At the DFT-PBEsol level, Zr3NbN4 [Cmmm] (remark: without LO-TO splitting) shows a top optical phonon of 541 cm⁻¹. At the GFN1-xTB (tight binding) level, InB5N4P2 [Amm2] (remark: without LO-TO splitting) shows a top optical phonon of 1440 cm⁻¹. At the GFN1-xTB (tight binding) level, ordered GaP0.2As0.8 [I-4] (remark: without LO-TO splitting) shows a top optical phonon of 302 cm⁻¹. At the PET-OMat-S (machine-learned potential) level, Pd4SnN4 [P-43m] (remark: without LO-TO splitting) shows a top optical phonon of 426 cm⁻¹. At the DFT-PBE level, SrHfSb2Te2 [P4mm] (remark: without LO-TO splitting) shows a top optical phonon of 147 cm⁻¹. Experiment gives GeO2 (rutile, P42/mnm) a highest zone-centre phonon of 870 cm⁻¹ (single crystal, nonpolarized backscattering Raman). At the DFT (LDA) level, ideal beta-cristobalite GeO2 [Fd-3m] (remark: without LO-TO splitting) shows a top optical phonon of 1105 cm⁻¹. At the DFT-PBE level, Bi2O3 [R-3c] (remark: without LO-TO splitting) shows a top optical phonon of 497 cm⁻¹. According to DFT-PBEsol, zincblende tantalum(IV) carbide (remark: without LO-TO splitting) has a top optical phonon of 654 cm⁻¹. At the DFT-PBEsol level, ordered Ta0.5Nb0.5As [Imm2] (remark: without LO-TO splitting) shows a top optical phonon of 274 cm⁻¹. In experiments on ZrO2 (monoclinic, P21/c), the highest zone-centre phonon is 757 cm⁻¹ (highest Raman-active mode, Raman spectroscopy). According to DFT (r2SCAN), rutile-type zirconium(IV) oxide [P4_2/mnm] (remark: without LO-TO splitting) has a top optical phonon of 778 cm⁻¹. According to PET-MAD-S 1.6+D3(BJ) (machine-learned potential), ordered In0.5Al0.5Sb [P-4m2] (remark: without LO-TO splitting) has a top optical phonon of 313 cm⁻¹. At the Stillinger-Weber (force field) level, CdHgSSe [P3m1] (+1.6% strain along [0001], no Poisson relaxation) (remark: without LO-TO splitting) shows a top optical phonon of 339 cm⁻¹.